Simulation summary

Nb3Mn4B7 (space group Cmcm)
functional: r²SCAN
V/N: 9.6 Å^3/atom

Pd5Sn7 (space group C2)
functional: r²SCAN
V/N: 21.4 Å^3/atom

CrNb2Se4 (space group C2/m)
functional: r²SCAN
V/N: 19.9 Å^3/atom
lab value: volume = 19.17 Å³/atom (diffraction)

InMg4Sn3 (space group Pmmm)
functional: r²SCAN
V/N: 23.3 Å^3/atom

Mg2Pb (space group Pnma)
functional: r²SCAN
V/N: 24.7 Å^3/atom
lab value: Mg2Pb (Fm-3m): volume = 26.62 Å³/atom (diffraction)

YRhZn11 (space group C2/m)
functional: r²SCAN
V/N: 15.2 Å^3/atom

K4Ti4OBr12 (space group C2/m)
functional: r2SCAN+U+rVV10
V/N: 28.8 Å^3/atom

Sc3Th5 (space group P4/mmm)
functional: r²SCAN
V/N: 29.6 Å^3/atom

BrHIY (space group R3m)
functional: r2SCAN+rVV10
V/N: 24.3 Å^3/atom

La2Pd3AlSi4 (space group P-4m2)
functional: r²SCAN
V/N: 18.5 Å^3/atom

Br6CuMnNa2 (space group P1)
functional: r2SCAN+U+rVV10
V/N: 27.6 Å^3/atom

C18H24N6O6S2 (space group P-1)
functional: r2SCAN+rVV10
V/N: 9.6 Å^3/atom

MoAs2 (space group C2/m)
functional: r²SCAN
V/N: 17.0 Å^3/atom
lab value: MoAs2 (C2): volume = 16.77 Å³/atom (diffraction)

In2Pd2Zn (space group P-3m1)
functional: r²SCAN
V/N: 18.4 Å^3/atom

LaY3 (space group R-3m)
functional: r²SCAN
V/N: 35.0 Å^3/atom

Br3Cl4Nb3Se (space group P3m1)
functional: r2SCAN+rVV10
V/N: 24.1 Å^3/atom

SrSc2Pd9 (space group R-3m)
functional: r²SCAN
V/N: 17.8 Å^3/atom

CoHf5Mn4 (space group P4/mmm)
functional: r²SCAN
V/N: 16.6 Å^3/atom

CrB-type SrSi (space group Cmcm)
functional: r²SCAN
V/N: 27.7 Å^3/atom
lab value: volume = 27.64 Å³/atom (diffraction)

NiTi3 (space group Cmcm)
functional: r²SCAN
V/N: 15.2 Å^3/atom

F7Sr2V (space group P2_1/c)
functional: r2SCAN+U
V/N: 13.2 Å^3/atom

Rb2CoPu3O12 (space group P-1)
functional: r2SCAN+U
V/N: 15.8 Å^3/atom

GeH2Pa2Sb (space group P-3m1)
functional: r²SCAN
V/N: 18.1 Å^3/atom

YMgCu (space group C2/m)
functional: r²SCAN
V/N: 21.7 Å^3/atom

Ge2Pt3Sr (space group P6_3/mmc)
functional: r²SCAN
V/N: 19.3 Å^3/atom

Fr2RbScAt6 (space group Fm-3m)
functional: r2SCAN+rVV10
V/N: 52.4 Å^3/atom

Ca3Cu3(PO4)4 (space group P21/c)
functional: r2SCAN+U
V/N: 12.3 Å^3/atom
lab value: volume = 12.26 Å³/atom (diffraction)

Ag4Br3F2 (space group C2/c)
functional: r²SCAN
V/N: 22.5 Å^3/atom

O7Ta2Tl2 (space group Fd-3m)
functional: r²SCAN
V/N: 13.6 Å^3/atom

AcOPRh (space group P4/nmm)
functional: r²SCAN
V/N: 18.7 Å^3/atom

Bi4HfZr3 (space group Pmmn)
functional: r2SCAN+rVV10
V/N: 25.3 Å^3/atom

MgSr8 (space group I4/mmm)
functional: r²SCAN
V/N: 51.4 Å^3/atom